DFT results

Calculations on As1 Mn2 P1 (Pmc21) (+0.75% (001) biaxial strain) with PBE yield a magnetic moment of 0.8 μB/atom. With PBEsol, we obtain for Cd2 Hf1 O6 Sn1 (P4/m) a hole mass (harmonic mean over directions) of 1.656 m_e. With PBE, we obtain for rock-salt ScN (-0.75% (001) biaxial strain) an energy relative to the unstrained cell of 2.032 meV/atom and a mean in-plane stress, positive in tension of -3.464 GPa. With LDA, we obtain for Cs2HF (R-3m) (+2.4% uniaxial strain along [0001], other dimensions held) (remark: doubtful) a lowest optical phonon at the zone centre (negative if imaginary) of 43.83 cm⁻¹. Calculations on Cu2 Ge1 O6 Si1 (R3) with MACE-MPA-0 (machine-learned potential) yield an elastic constant C11 of 312.0 GPa, an elastic constant C12 of 172.1 GPa, an elastic constant C13 of 109.1 GPa, an elastic constant C33 of 254.7 GPa and an elastic constant C44 of -18.23 GPa. With TPSS, we obtain for C1 Cr4 N3 (Cmmm) a magnetic moment of 0.9 μB/atom. With LDA, we obtain for Al4 Co1 Ir2 Ni1 (Cmmm) a density of states within about 0.2 eV of the Fermi level of 0.395 states/eV per atom. Calculations on Cl2 Cs2 F4 Si1 (I4/mmm) (+1% biaxial strain in (110), no Poisson relaxation) with HSE06@PBE yield a theoretical smallest direct gap of 6.947 eV. Calculations on Cr3 K1 O9 Si2 (Cmcm) with r²SCAN yield a theoretical gap between filled and empty bands at the mesh's k-points, which can be wider than the band gap (0 if under 0.1 eV) of 1.83 eV. With LAK, we obtain for Ti3PdSi4 (Pm) (+2% biaxial strain in the (001) plane, other dimensions held) a theoretical band gap of 0.0 eV. With HSE06, we obtain for Ag1 Cu1 In2 Se4 (Fmm2) a theoretical band gap of 0.5 eV. In the lab, Ag1 Cu1 In2 Se4 (alloy, I-42d) shows a band gap of 1.14 eV (film, optical absorption). With rev-vdW-DF2, we obtain for cubic perovskite BaMoO3 (Pm-3m) (+1% biaxial strain in the (110) plane) a volume of 13 Å³/atom. Calculations on Ag3FeNi2O6 (C2/m) with r²SCAN yield a largest spin moment on one atom of 4.010 μB. With PBE, we obtain for defect chalcopyrite CdGa2Se4 (I-4) a hole mass (harmonic mean over directions) of 0.322 m_e. Calculations on Al2 Bi3 In1 (P3m1) with PBE yield an elastic constant C44 of 17.08 GPa, a Poisson's ratio (Hill average) of 0.281, a longitudinal speed of sound in a polycrystal of 3.134 km/s, a transverse speed of sound in a polycrystal of 1.728 km/s and an elastic Debye temperature of 174.3 K. With PBEsol, we obtain for Al5 Cu2 Ni1 Rh2 (C2/m) (under uniaxial strain of +0.8% in the [010] direction) a lattice constant a of 11.54 Å, a lattice constant b of 4.040 Å, a lattice constant c of 6.970 Å, a density of 6.349 g/cm³, a mean distance to the nearest neighbour of 2.458 Å and a shortest distance from Rh to its first shell of neighbours of 2.521 Å. With PBEsol, we obtain for lonsdaleite (C) a volume of 6 Å³/atom. Experimentally, C (P63/mmc) has a volume of 5.66 Å³/atom (diffraction). Calculations on HfNbN2 (P-6m2) (on the lattice of HfZrN2) with r²SCAN (remark: doubtful) yield a mean Fermi velocity of 4.191 10⁵ m/s. Calculations on As1 Cd2 I1 (P3m1) (+1.5% shear, axes [0001] and [1-100]) with PBE+D3(BJ) yield a mean distance to the nearest neighbour of 2.682 Å, a shortest distance from I to its first shell of neighbours of 3.024 Å and a longest distance from I to its first shell of neighbours of 3.030 Å. With PBE, we obtain for Hf1 O8 Ti2 Zr1 (Pm) a shortest distance from O to its first shell of neighbours of 1.936 Å and a longest distance from O to its first shell of neighbours of 2.155 Å. Calculations on Cl6 Cs2 Na1 Y1 (P4/mmm) (at p = 8 GPa) with r²SCAN (remark: doubtful) yield a hole mass (harmonic mean over directions) of 3.477 m_e. Calculations on Ba2 O6 Pb1 Ti1 (Fm-3m) with PW91 (remark: doubtful) yield a hole mass (harmonic mean over directions) of 0.958 m_e. With PBEsol, we obtain for CdCuSSe (Pmm2) a density of states within about 0.2 eV of the Fermi level of 0.684 states/eV per atom and a mean Fermi velocity of 3.314 10⁵ m/s. With PBE, we obtain for Al2 Ga1 N4 Sc1 (Pm) a theoretical smallest direct gap of 3.250 eV.